Calculated properties

tetragonal O2Se2VY (No. 115)
functional: MACE-MPA-0 (machine-learned potential)
remark: doubtful: it relaxed to a cell whose proportions differ from the given one's by over 8%
V/N: 23.1 Å3/atom

hexagonal CGePb2 (No. 186)
functional: DFT-PBE
V/N: 25.7 Å3/atom

rhombohedral Co3RuSi4 (No. 146), +1.5% isotropic strain within the (10-10) plane
functional: DFT-PBEsol
V/N: 11.4 Å3/atom

cubic GeS (No. 225)
functional: DFT (LDA)
V/N: 18.5 Å3/atom
observed: GeS (Pnma): volume = 20.54 Å³/atom (diffraction)